Simulation summary

ordered Sc0.5In0.5N [P4/mmm, no. 123] was studied in GW (G0W0@PBE), where its calculated smallest direct gap equals 1.228 eV. Within GGA-PBEsol, thiogallate-type cadmium aluminum selenide is found to have a calculated smallest direct gap of 2.026 eV. When CdAl2Se4 (I-4) is measured, the band gap is 3.08 eV (13 K, optical energy gap). Within GW (G0W0@PBE), w-boron nitride is found to have a calculated smallest direct gap of 10.17 eV. Measurements on BN (hexagonal (h-BN), P63/mmc) find a smallest direct gap of 6.45 eV (film, doped, 300 K, photocurrent excitation spectroscopy). Within PBE0@PBE, hafnium silicate [I4_1/amd, no. 141] is found to have a calculated smallest direct gap of 8.617 eV. KSbZn [P-6m2, no. 187] (+4.5% biaxial strain in the (0001) plane) was studied in PBE0, where its calculated smallest direct gap equals 1.593 eV. Within r²SCAN, zinc-blende ZnS [F-43m] (at 2.5 GPa) is found to have a calculated smallest direct gap of 2.864 eV. When ZnS (sphalerite, F-43m) at ambient pressure is measured, the band gap is 3.6 eV. Within r²SCAN+rVV10, delta-AlHO2 [Pmn2_1, no. 31] is found to have a calculated smallest direct gap of 6.981 eV. Within GLLB-SC, tetragonal lead titanate (at 10 GPa) is found to have a calculated smallest direct gap of 3.071 eV. InAl2As3 [Imm2] was studied in HSE06@PBE, where its calculated smallest direct gap equals 1.813 eV. AsB2Sb [P-4m2, no. 115] (at 8 GPa) was studied in GGA-PBEsol, where its calculated smallest direct gap equals 0.771 eV. zincblende indium phosphide (-1.5% uniaxial strain along [111], other dimensions held) was studied in PBE+D3(BJ), where its calculated smallest direct gap equals 0.655 eV. As measured, unstrained InP (cubic (-43m), F-43m) has a band gap of 1.35 eV. zincblende aluminum phosphide was studied in rSCAN, where its calculated smallest direct gap equals 3.904 eV. Measurements on it find a smallest direct gap of 3.6 eV (298 K, at zone centre).